DFT results

| compound | symmetry | system | functional | largest local magnetic moment (spin contribution) [μ_B] | experiment |
|---|---|---|---|---|---|
| Mn3Zn2O8 | C2/m | - | PBEsol | 2.427 | - |
| NiKNaF4 | I4mm | -1.2% (001) biaxial strain | LDA+U | 1.749 | - |
| Mn3MgLi2O8 | R-3m | - | r2SCAN | 2.867 | Mn3MgLi2O8 (cation-ordered cubic spinel, P4332): ordered moment 3 μB (powder, for Mn, 1.8 K, SQUID magnetisation isotherm up to 7 T) |
| SrGeCrNbO6 | F-43m | - | r2SCAN | 2.740 | - |
| Sc2SbFeO6 | Cm | - | PBE | 3.913 | - |
| MnCrCu2O4 | C2/c | - | PBE+U | 4.500 | - |
| Mn2SbO6 | P42/mnm | - | PBE+U | 3.640 | - |
| RbFeW2O8 | P-3m1 | - | r2SCAN | 4.200 | - |